LiPrGe2 (Pnma): calculated and measured properties

Volume: calculated: r2SCAN meta-GGA 21 Å³/atom | experiment: 20.54 Å³/atom (200 K, diffraction)